First-principles data

## AgCrSe2 (space group R3m)
GW (G₀W₀@r²SCAN) results
calculated direct band gap: 1.79 eV
calculated Eg^SOC: 1.27 eV
Z factor at the valence band edge: 0.76
quasi-particle pole strength at the conduction band bottom: 0.70
lab value: band gap 0.5 eV (ordered layered phase, single crystal, optical conductivity from reflectivity); AgCrSe2 (R3m): smallest direct gap 0.84 eV (film, 100 nm, optical absorption edge)

## SiSe (space group Imma)
r²SCAN+rVV10 results
enthalpy of formation: -0.31 eV/atom

## Sr2C3 (space group Fdd2)
r²SCAN + SOC results
band gap Eg including spin-orbit coupling (r2SCAN): 1.34 eV

## ScZr2Sb2 (space group P4/mbm)
DFT-r2SCAN results
σ_abs/V for a small spherical nanoparticle in water at λ = 400–700 nm: 15 μm²/μm³
σ_abs/V for a small spherical nanoparticle in water at λ = 700–1350 nm: 4.8 μm²/μm³

## Cs4KReO6 (space group C2/m)
DFT-r2SCAN results
splitting of the top two valence bands: 0.01 eV

## ZrRuIrGa (space group F-43m)
DFT-r2SCAN results
zirconium 4d density of states at the Fermi energy per eV per zirconium atom: 0.010
ruthenium 4d density of states at the Fermi energy per eV per ruthenium atom: 0.071
iridium 5d density of states at the Fermi energy per eV per iridium atom: 0.049
gallium 4s density of states at the Fermi energy per eV per gallium atom: 0.00
gallium 4p density of states at the Fermi energy per eV per gallium atom: 0.005

## Cu2MnO5 (space group P-1)
r²SCAN+U results
stiffness coefficient c45: -6.1 GPa
stiffness coefficient c46: 5.1 GPa
stiffness coefficient c56: 6.2 GPa

## Ti3NbAl2N2 (space group P3m1)
DFT-r2SCAN results
mean atomic volume: 13.3 Å³/atom